Calculated properties

We ran DFT-r2SCAN on a (11-26)-oriented surface of MgZrO3 (magnesium zirconate) (R3c) and found that its surface energy γ is 1.78 J/m2.
When a (0 2 1)-oriented surface of Cu1 Pr2 Rh2 (Cmce) is calculated with DFT-r2SCAN, the surface energy γ is 1.24 J/m2.
We ran Boltzmann equation in the hybrid HSE06 on Bi1 Mo1 O4 (Cmcm) (remark: without scattering by electrons; metallic, and in good metals electrons carry most of the heat; the lattice part leaves out scattering by electrons, so may be too high) and found that its κph anisotropy ratio (max/min, 300 K, HSE06-BTE) is 2.84, its phonon thermal conductivity κph in the direction where it is lowest, from the Boltzmann equation with HSE06 at room temperature is 1.78 W m⁻¹ K⁻¹ and its average lattice thermal conductivity at room temperature (HSE06) is 3.27 W m⁻¹ K⁻¹.
When anti-PbCl2-type rubidium sulphide is calculated with r²SCAN+rVV10, the bulk modulus is 19 GPa.
When Sc2GeO5 (P21/c) is calculated with DFT-r2SCAN, the volume per atom is 11.5 A^3/atom. Measurements on Sc2GeO5 (C2/c) find a volume of 12.69 Å³/atom (diffraction).
We ran r²SCAN+rVV10 on Ir1 Sb1 Se4 (C2/m) and found that its lattice thermal conductivity along the a axis at room temperature from the Boltzmann transport equation with r2SCAN is 6.45 W m⁻¹ K⁻¹, its r2SCAN lattice thermal conductivity κL in the b direction at room temperature from the phonon Boltzmann equation is 25.80 W m⁻¹ K⁻¹, its lattice thermal conductivity along the c axis at room temperature (BTE, r2SCAN) is 23.51 W m⁻¹ K⁻¹, its phonon mean-free-path at a normalised accumulated thermal conductivity of 0.5 at room temperature (Peierls–Boltzmann equation, r²SCAN) is 68.2 nm, its average LTC at room temperature excluding isotope scattering, from r2SCAN Boltzmann transport calculations is 17.41 W m⁻¹ K⁻¹ and its four-phonon scattering rate of heat-carrying phonons normalized to their total rate at room temperature (Boltzmann equation, r2SCAN functional) is 4.6 %.
When cristobalite-like germanium diselenide (I-42d) (wavelength: 980, thickness: 1500, diameter: 30, bias: 3, gap: HSE06, bands: hse06) is calculated with AMSET (on HSE06's bands), the photodiode electron mobility μn is 36.2 cm² V⁻¹ s⁻¹ and the hole mobility in the photodiode is 35.8 cm² V⁻¹ s⁻¹.
We ran r²SCAN+rVV10 on a (1 1 1)-oriented surface of N1 Na5 O4 W1 (Cmc21) (remark: perhaps lowered by a distortion) and found that its surface energy γ is 0.79 J/m2.
We ran HSE06+D3 on CuCd2AlTe4 (I-42m) and found that its formation energy per atom is -0.43 eV per atom.
When Hf2 Ni1 (I4/mcm) is calculated with DFT-r2SCAN, the volume per atom is 17.6 A^3/atom. Measurements on it find a volume of 17.95 Å³/atom (diffraction).
When Nb5Al2C3 (R-3m) is calculated with Meep, on r²SCAN+rVV10, the wire-grid polarizer extinction ratio at 193 nm is 24.2 dB and the optical transmission through the wire-grid polarizer (WGP) at 193 nm is 32 %.
We ran DFT-r2SCAN on Al8 Li1 Ni2 (P21/c) and found that its computed E_gap is 0.00 eV.
When Ir3 Mg1 (P63/mmc) is calculated with DFT-r2SCAN, the formation energy per atom is -0.07 eV per atom.
We ran DFT-HSE06 on Ga1 O6 Tl1 Zn3 (R3m) and found that its computed lowest direct bandgap is 2.03 eV and its computed fundamental gap including spin–orbit effects is 2.00 eV.
We ran DFT-r2SCAN on C2 Cr1 Ti1 (R-3m) and found that its computed E_gap is 0.00 eV.
When a (0 0 1)-oriented surface of Dy2 S1 Se2 (Pnma) is calculated with r²SCAN+rVV10, the surface energy γ is 0.91 J/m2.